{"compound": "Bi4Ge3O12", "space_group": "I-43d", "method": "revPBE", "volume [Å³/atom]": 17, "experiment": "volume = 15.22 Å³/atom (diffraction)"}
{"compound": "CsMnBr3", "space_group": "P63/mmc", "method": "rVV10", "volume [Å³/atom]": 32, "experiment": "volume = 32.76 Å³/atom (diffraction)"}
{"compound": "pyrite-type SiP2", "space_group": "Pa-3", "method": "HSE", "volume [Å³/atom]": 15, "experiment": "volume = 15.36 Å³/atom (diffraction)"}
{"compound": "Cr5Si3", "space_group": "I4/mcm", "method": "r²SCAN", "volume [Å³/atom]": 12, "experiment": "volume = 12.18 Å³/atom (diffraction)"}
{"compound": "orthorhombic CsLu7Se11", "space_group": "Cmce", "method": "vdW-DF3-opt2", "volume [Å³/atom]": 28, "experiment": "volume = 28.19 Å³/atom (293 K, diffraction)"}
{"compound": "1T-TiS2", "method": "OFR2", "volume [Å³/atom]": 19, "experiment": "volume = 18.96 Å³/atom (diffraction)"}
{"compound": "tetragonal KHF2", "method": "B3LYP", "volume [Å³/atom]": 14, "experiment": "volume = 13.68 Å³/atom (diffraction)"}
{"compound": "graphite (C)", "space_group": "P6_3/mmc", "method": "SCAN", "volume [Å³/atom]": 9, "experiment": "volume = 8.82 Å³/atom (diffraction)"}
{"compound": "ThSi2-type BaGe2", "method": "r²SCAN", "volume [Å³/atom]": 28, "experiment": "volume = 27.93 Å³/atom (diffraction)"}
{"compound": "bixbyite In2O3", "method": "B3LYP", "volume [Å³/atom]": 13, "experiment": "volume = 12.94 Å³/atom (diffraction)"}
{"compound": "Cu3SbSe3", "space_group": "Pnma", "method": "LAK", "volume [Å³/atom]": 23, "experiment": "volume = 20.70 Å³/atom (diffraction)"}
{"compound": "α-PbAlO(BO3)", "method": "B3LYP", "volume [Å³/atom]": 12, "experiment": "volume = 11.33 Å³/atom (diffraction)"}